Calculated properties

hybrid DFT (HSE06) run on Bi1 F1 Se2 Sr1, 2D form (remark: doubtful: the cell's symmetry or starting geometry may have kept it from a lower structure) finished: theoretical widest gap in the density of states around EF = 1.266 eV, theoretical energy separation between the highest filled and lowest empty states = 1.266 eV
r2SCANh run on Ge6SSe4Te (space group P3m1), neutral S-on-Se antisite (site 1 of 4), 36-atom cell finished: theoretical widest gap in the density of states around EF = 0.603 eV, theoretical energy separation between the highest filled and lowest empty states = 0.603 eV
hybrid DFT (HSE06) run on F3 In2 (space group P-1, no. 2) finished: theoretical widest gap in the density of states around EF = 0.567 eV, theoretical energy separation between the highest filled and lowest empty states = 0.567 eV
hybrid DFT (HSE06) run on As1 Cd4 I1 Se2 (space group I-42m, no. 121), V_Cd^×, 32-atom host supercell finished: theoretical widest gap in the density of states around EF = 1.061 eV, theoretical energy separation between the highest filled and lowest empty states = 0.000 eV
DFT (LDA) run on Pb5 S1 Te4 (space group C2/m, no. 12) finished: theoretical widest gap in the density of states around EF = 0.562 eV, theoretical energy separation between the highest filled and lowest empty states = 0.562 eV
GW (G₀W₀@r2SCAN) run on Ag1 Cu1 Si1 Te4 Zn1 (space group I-4, no. 82) finished: theoretical widest gap in the density of states around EF = 0.722 eV, theoretical energy separation between the highest filled and lowest empty states = 0.722 eV
hybrid DFT (HSE06) run on MnCO3 (manganese carbonate) (space group P2/c, no. 13), Sn_C, 1 out of 6 (remark: not the ground state) finished: theoretical widest gap in the density of states around EF = 3.342 eV, theoretical energy separation between the highest filled and lowest empty states = 3.342 eV, total magnetic moment per cell = 30 Bohr magnetons, max. atomic spin moment ms = 4.427 Bohr magnetons
hybrid DFT (HSE06) run on S1 Se1 Zr1 (space group Pnma, no. 62), F_i^×, 24-atom host supercell (remark: doubtful: the k-mesh, or the interpolation on it, may be too coarse) finished: theoretical widest gap in the density of states around EF = 1.267 eV [lab value: undoped S1 Se1 Zr1 (alloy, P-3m1): band gap = 1.32 eV (optical absorption)]
evGW0@r2SCAN run on S1 Se2 (space group P2_1, no. 4), As_Se (site 2 of 2), 1 out of 24 (remark: doubtful) finished: theoretical widest gap in the density of states around EF = 1.325 eV
hybrid DFT (HSE06) run on Al4 As1 P1 Sb2 (space group Amm2, no. 38) finished: theoretical widest gap in the density of states around EF = 1.266 eV, theoretical energy separation between the highest filled and lowest empty states = 1.266 eV
DFT (PBEsol) run on Cd1 Cs4 F12 Ni3 (space group R-3m, no. 166), V_Cs^× (site 1 of 2), 40-atom host supercell finished: theoretical widest gap in the density of states around EF = 1.212 eV, theoretical energy separation between the highest filled and lowest empty states = 0.000 eV
HISS run on stannite-type Cu2HgSnS4, Li_Cu, 1 out of 8 finished: theoretical widest gap in the density of states around EF = 1.521 eV, theoretical energy separation between the highest filled and lowest empty states = 1.521 eV [lab value: undoped Cu2HgSnS4 (I-42m): optical gap = 0.9 eV (at an unstated temperature)]
hybrid DFT (HSE06) run on BaY2O4 (barium yttrium oxide) (space group Cmcm, no. 63), H_i^×, 28-atom host supercell finished: theoretical widest gap in the density of states around EF = 4.029 eV, theoretical energy separation between the highest filled and lowest empty states = 0.000 eV
hybrid DFT (HSE06) run on monoclinic gallium(III) selenide finished: theoretical widest gap in the density of states around EF = 2.095 eV, theoretical energy separation between the highest filled and lowest empty states = 2.095 eV [lab value: band gap = 2.28 eV (optical absorption edge)]
hybrid DFT (HSE06) run on chalcopyrite copper indium diselenide, Pb_Cu, 1 out of 8 finished: theoretical widest gap in the density of states around EF = 0.602 eV, theoretical energy separation between the highest filled and lowest empty states = 0.000 eV [lab value: undoped CuInSe2 (I-42d): band gap = 1.0 eV]
hybrid DFT (HSE06) run on Mg2V2O7 (magnesium pyrovanadate) (space group P-1, no. 2) finished: theoretical widest gap in the density of states around EF = 4.214 eV, theoretical energy separation between the highest filled and lowest empty states = 4.214 eV
hybrid DFT (HSE06) run on Ga4Al3P4As3 (space group Cm), neutral O interstitial, 42-atom cell finished: theoretical widest gap in the density of states around EF = 2.162 eV, theoretical energy separation between the highest filled and lowest empty states = 2.162 eV
rMS-RPBEl run on Sc3In3AlN7 (space group R3m), neutral Sc-on-In antisite (site 2 of 3), 42-atom cell finished: theoretical widest gap in the density of states around EF = 1.373 eV, theoretical energy separation between the highest filled and lowest empty states = 1.373 eV
rVV10 run on Ge2 S1 Te1 (space group Pmc2_1, no. 26), Al_Ge (next to 1 S), 1 out of 16 finished: theoretical widest gap in the density of states around EF = 0.211 eV, theoretical energy separation between the highest filled and lowest empty states = 0.000 eV
DFT (PBEsol) run on B2 Ba1 Ga2 O7 (space group Cmcm, no. 63), V_B^×, 24-atom host supercell finished: theoretical widest gap in the density of states around EF = 2.397 eV, theoretical energy separation between the highest filled and lowest empty states = 0.242 eV
DFT (r2SCAN) run on Al5 In1 P2 Sb4 (space group P1, no. 1), Cd_In, 1 out of 4 finished: theoretical widest gap in the density of states around EF = 0.628 eV, theoretical energy separation between the highest filled and lowest empty states = 0.000 eV
hybrid DFT (HSE06) run on H3 N1 O6 Sr2 (space group P-62m, no. 189) finished: theoretical widest gap in the density of states around EF = 4.746 eV, theoretical energy separation between the highest filled and lowest empty states = 4.746 eV
hybrid DFT (HSE06) run on CoCNO2H5Cl2 (space group C2/c, no. 15), V_Cl^×, 48-atom host supercell (remark: doubtful) finished: theoretical widest gap in the density of states around EF = 1.561 eV
r2SCAN0 run on Ag3 Hf1 Na1 S4 (space group P-43m, no. 215) finished: theoretical widest gap in the density of states around EF = 3.287 eV, theoretical energy separation between the highest filled and lowest empty states = 3.287 eV